[r²SCAN+rVV10] BaSeCl (No. 12): calculated smallest direct gap = 2.242 eV
[hybrid DFT (HSE06)] Pb2CaS3 (No. 164): calculated smallest direct gap = 1.685 eV, shear modulus (Hill average) = 34.10 GPa, Young's modulus (Hill average) = 85.59 GPa, elastic constant C11 = 99.11 GPa, elastic constant C12 = 31.43 GPa, elastic constant C13 = 42.31 GPa
[hybrid DFT (HSE06)] AgNa2LiO2 (No. 139): calculated smallest direct gap = 3.726 eV
[hybrid DFT (HSE06)] MoCdN2 (No. 186), cell parameters taken from ZnMoN2 (remark: doubtful): calculated smallest direct gap = 1.664 eV
[HSE06@PBE] ilmenite magnesium metastannate: calculated smallest direct gap = 4.658 eV
[DD-r²SCANH] C10H10Fe (P21/c), at 1 GPa: calculated smallest direct gap = 6.957 eV
[optB86b-vdW] BiAlAg2O4 (No. 10): calculated smallest direct gap = 1.747 eV
[hybrid DFT (HSE06)] GaInCu2O4 (No. 187): calculated smallest direct gap = 2.925 eV, hole mass (harmonic mean over directions) = 2.691 m_e
[hybrid DFT (HSE06)] AlGa4In3As8 (No. 6), +2% (010) biaxial strain: calculated smallest direct gap = 0.413 eV
[MS-PBEl] Y2C3N6 (No. 167): calculated smallest direct gap = 4.514 eV
[hybrid DFT (HSE06)] Ga6AsP5 (No. 21), -0.8% uniaxial deformation along [010]: calculated smallest direct gap = 2.168 eV
[hybrid DFT (HSE06)] silicon(IV) oxide (No. 182), -2.4% uniaxial deformation along [11-20], cell otherwise fixed: calculated smallest direct gap = 7.425 eV, median energy of the optical transitions = 15.87 eV [observed: unstrained SiO2 (P42/mnm): optical gap = 8.75 eV (single crystal, 290 K, optical absorption threshold)]
[hybrid DFT (HSE06)] Ge2Si3 (Imma), +2% biaxial strain in the (010) plane, other dimensions held: calculated smallest direct gap = 1.024 eV
[r²SCAN+D3(BJ)] C14H14Cl2HgN2O (No. 2): calculated smallest direct gap = 2.223 eV
[r²SCANh] SC16 GaAs (Pa-3): calculated smallest direct gap = 0.159 eV [observed: GaAs (F-43m): band gap = 1.42 eV (300 K, bulk)]
[r²SCAN+D4] C7H5NS5 (No. 2), -1.5% uniaxial deformation along [100], cell otherwise fixed: calculated smallest direct gap = 1.269 eV
[DD-RSH-CAM] C10H4N4S4 (No. 14), under an applied pressure of 4 GPa: calculated smallest direct gap = 2.853 eV [observed: C10H4N4S4 (P21/c) at ambient pressure: optical gap = 2.61 eV (powder, diffuse reflectance)]
[DFT (LDA)] HfGe2SiO8 (Immm): calculated smallest direct gap = 2.392 eV
[HSEsol] M'-lutetium orthotantalate (No. 13): calculated smallest direct gap = 5.926 eV
[hybrid DFT (HSE06)] PbLa2SrO6 (No. 148): calculated smallest direct gap = 4.512 eV, shear modulus (Hill average) = 45.30 GPa, Young's modulus (Hill average) = 116.1 GPa, elastic constant C11 = 192.3 GPa, elastic constant C12 = 85.37 GPa, elastic constant C13 = 36.68 GPa
[hybrid DFT (HSE06)] AlRbAsH (No. 186): calculated smallest direct gap = 2.947 eV, shear modulus (Hill average) = 24.29 GPa, Young's modulus (Hill average) = 59.59 GPa, elastic constant C11 = 82.33 GPa, elastic constant C12 = 29.03 GPa, elastic constant C13 = 15.85 GPa
[r²SCAN+D3(BJ)] Bi2Te3 (P-3m1), +2% biaxial strain in the (0001) plane: calculated smallest direct gap = 0.723 eV [observed: unstrained Bi2Te3 (R-3m): smallest direct gap = 0.18 eV]
[CAM-B3LYP] AgLiCs2Br2Cl2 (No. 25): calculated smallest direct gap = 7.546 eV, median energy of the optical transitions = 13.57 eV
[DD-r²SCANH] PbCl2-type cadmium difluoride: calculated smallest direct gap = 7.046 eV [observed: CdF2 (Fm-3m): smallest direct gap = 8.7 eV]
[PBEsol+D3] MgH12TeO9 (No. 146): calculated smallest direct gap = 4.400 eV
[hybrid DFT (HSE06)] CaSr2NAs (No. 123): calculated smallest direct gap = 0.938 eV
[hybrid DFT (HSE06)] Cs2Te5 (No. 12): calculated smallest direct gap = 1.403 eV
[PBEsol+D3(BJ)] TlBa2SbO6 (No. 225), -3% (001) biaxial strain: calculated smallest direct gap = 0.266 eV
[HSE06+D3] ScSb3Se4TeS (No. 6), under an applied pressure of 3 GPa: calculated smallest direct gap = 0.815 eV
[DD-RSH-CAM] γ-magnesium orthogermanate, under an applied pressure of 7.5 GPa: calculated smallest direct gap = 7.620 eV [observed: Mg2GeO4 (spinel, Fd-3m): optical gap = 5.1 eV (film, spectroscopic ellipsometry)]
[rev-vdW-DF2] Mo2S2SeTe (No. 156), -3% (0001) biaxial strain: calculated smallest direct gap = 1.112 eV
[ωB97X] Li2RbCsTe2 (No. 99): calculated smallest direct gap = 7.038 eV